First-principles data

* C$_{6}$H$_{2}$Cl$_{3}$I [#14]: DFT-HSE06 calculated VBM–CBM gap 4.27 eV
* Ga(NO$_{2}$)(NO$_{3}$)$_{4}$ [#5]: DFT-HSE06 calculated VBM–CBM gap 3.72 eV
* AgNiAlF$_{6}$ [#163]: DFT-HSE06 calculated VBM–CBM gap 4.90 eV
* AgGa$_{2}$S$_{4}$ [#111]: DFT-HSE06 calculated VBM–CBM gap 0.00 eV
* MgZn$_{2}$O$_{3}$ [#71]: DFT-HSE06 calculated VBM–CBM gap 3.55 eV; vs experiment: MgZn2O3 (alloy, P63mc): band gap = 3.99 eV (film, optical transmission)
* Ca2Sb3 [Pnna]: DFT-HSE06 calculated VBM–CBM gap 0.00 eV
* Li2Sc2NpS6 [C2/m]: DFT-HSE06 calculated VBM–CBM gap 2.80 eV
* Ca$_{3}$MgSe$_{4}$ [#123]: r2SCAN+rVV10 calculated VBM–CBM gap 2.44 eV